hybrid DFT (HSE06) gives Sn3Zn2CdSe3Te3 (P31m) a computed electronic band gap of 1.6 eV.
DFT (PBEsol) predicts that PdCu (Pmmn, #59) has a computed electronic band gap of 0.0 eV. Experimentally, PdCu (Pm-3m) has a band gap of 0 eV (metallic, no gap).
hybrid DFT (HSE06) gives Cr2B (I4/mcm) a computed electronic band gap of 0.0 eV. In experiments on Cr2B (I4/mcm), the band gap is 0 eV (tetragonal, metallic, no gap).
HSE03 gives RuCo2NiAl4 (P4/mmm, #123) (-1.2% biaxial strain parallel to (100)) a computed electronic band gap of 0.0 eV.